Computed values

| crystal | space group | case | method | remark | result | measured |
|---|---|---|---|---|---|---|
| Co2WAl | #225 | - | r²SCAN | - | lead of parallel spins over the best other order 101 meV per magnetic atom | - |
| Ba2BiScO6 | R-3 | - | GGA-PBE | - | formation energy -2.41 eV per atom | - |
| Li2NbVO6 | #5 | spin polarisation off | r2SCAN+U | - | density 3.12 g/cm³ | - |
| c-sodium thioantimonate | - | - | r²SCAN | - | density 2.87 g/cm³; energy above competing phases 5 meV/atom; cohesive energy 3.13 eV/atom | - |
| NiAs-type NiTe | P63/mmc | - | r²SCAN | the magnetic order is undecided | largest atomic moment 0.46 μB; magnetisation 0.00 T; size of the spin polarisation at Fermi level 0.0 %; lead of parallel spins over the best other order -2 meV per magnetic atom | - |
| MnNi2Be | #123 | - | r2SCAN+rVV10 | - | formation energy -0.36 eV per atom | - |
| MnFeF4 | #109 | - | r2SCAN+U+rVV10 | - | formation energy -2.73 eV per atom | - |
| Cu3Cl4 | I-42m | - | r2SCAN+rVV10 | the magnetic order is undecided | net magnetic moment 0.14 μB per atom | - |
| GaV4S8 | #160 | - | GGA-PBE | - | largest atomic moment 1.09 μB; magnetisation 0.00 T; lead of parallel spins over the best other order 0.0 meV per magnetic atom | ordered moment = 0.3 μB (for V, the larger of two sites' moments, at 1.5 K, by neutron diffraction, on a powder), saturation moment per atom = 0.06692 μB (rhombohedral distorted lacunar spinel, 1.8 K, SQUID magnetometry) |
| Cs2PbBr6 | #225 | - | GGA-PBE | - | net magnetic moment 0.00 μB per atom | - |
| Ca2NiO4 | #139 | - | r²SCAN | - | density 4.27 g/cm³; energy above competing phases 66 meV/atom; cohesive energy 5.12 eV/atom; states at Fermi level 0.49 per eV per atom | - |
| Y3Ni11B4 | #191 | - | r²SCAN | - | volume 11.8 Å³ per atom | - |
| Rb2FeO3 | #63 | - | r2SCAN+U | - | volume 16.9 Å³ per atom | - |
| Li2CrVO4 | P2/m | - | r2SCAN+U | the magnetic order is undecided | net magnetic moment 0.12 μB per atom | - |
| Cd2AsBr | P-4m2 | - | AFQMC on cohesion (with the RPA's size correction) | - | cohesive energy by AFQMC 2.11 eV per atom; share of the cohesive energy that comes from correlation 46 % | - |
| Ac2FeAlO6 | Fm-3m | - | r2SCAN+U | - | shear modulus 117.2 GPa; Young's modulus 292 GPa | - |